DFT results

compound	space group	case	measured	method	remark	result
orthorhombic PtAu	#51	-	-	EAM (force field)	-	lowest optical phonon at the zone centre (negative if imaginary) 48.36 cm⁻¹
monoclinic Cu2ZnGeTeS3	#8	-	-	PBEsol	doubtful: the gap is so narrow that the bands may be crossed or inverted	calculated band gap 0.08 eV
NbMo3	Immm	at 8 GPa	-	BLYP	-	calculated band gap 0.00 eV
tetragonal ordered AuBr0.5I0.5	#113	uniaxial strain ε = +0.5% along [110]	-	r2SCAN+D3(BJ)	-	volume 29.9 Å³ per atom
K2O	Pnma	-	-	HSE06+BSE	-	refractive index at 589 nm with excitons 1.978
half-Heusler AuCaBi	-	-	volume = 26.80 Å³/atom (diffraction)	PET-MAD-S 1.6 (machine-learned potential)	-	volume 27.7 Å³ per atom
rhombohedral GeP	#160	-	GeP (tetragonal high-pressure phase (distorted NaCl), quenched, I4mm): density = 4.9 g/cm³ (X-ray density)	r2SCAN+rVV10	-	lattice constant a 3.618 Å; lattice constant c 23.19 Å; density 3.927 g/cm³; mean distance to the nearest neighbour 2.338 Å
trigonal Mg2SiO4	#164	(0001) biaxial strain, ε = +1%	unstrained Mg2SiO4 (olivine): refractive index = 1.651 (at 589 nm, mean index)	G0W0+BSE	-	refractive index at 589 nm with excitons 1.667